crystal & symmetry & case & method & atomic volume [Å³ per atom] & expt. \\
\hline
calcium magnesium oxide (Ca$_3$MgO$_4$) & No. 65 & +0.8% uniaxial deformation along [001] & BEEF-vdW & 13.3 & - \\
SrCa2PbTe2Se2 & P2/m & - & GGA-PBEsol & 30.4 & - \\
scandium indium gallium nitride (Sc$_3$InGaN$_5$) & No. 44 & - & PET-OMAD-S (machine-learned potential) & 11.1 & - \\
MgRhPtAu intermetallic & No. 47 & - & SCAN+rVV10 & 14.8 & - \\
SrYAl$_4$ intermetallic & No. 216 & biaxially strained by +1% in the (110) plane & r²SCAN & 21.9 & - \\
tin sulfide (SnS$_2$) & No. 166 & - & rVV10 & 24.0 & - \\
Rb$_2$SeCl$_6$ & No. 225 & - & LDA & 24.4 & volume 27.59 Å³/atom (diffraction) \\
magnesium copper silicide (Mg$_2$Cu$_3$Si) & No. 166 & - & MACE-MPA-0 (machine-learned potential) & 14.5 & - \\
ordered W$_{0.25}$Mo$_{0.75}$ & No. 12 & - & EAM (force field) & 15.8 & - \\
Cd$_5$SSe$_3$Te & No. 160 & - & HSEsol & 28.4 & - \\
ordered Mg$_{0.25}$Zn$_{0.75}$O & No. 166 & pressurized to 8 GPa & rigid-ion Morse (force field) & 8.8 & - \\
magnesium lutetium oxide (MgLu$_3$O) & No. 221 & - & GGA-PBEsol & 20.1 & - \\
Sn$_3$CSi & No. 160 & - & HSE & 23.3 & - \\
gahnite (ZnAl$_2$O$_4$) & - & -1.5% uniaxial deformation along [110] & GGA-PBEsol & 9.4 & unstrained ZnAl2O4 (Fd-3m): volume 9.46 Å³/atom (diffraction) \\
SrLiSF & P4/nmm & - & r2SCAN+SOC & 17.5 & - \\
CdAl$_4$N$_4$Te & No. 160 & - & GGA-PBEsol & 14.2 & - \\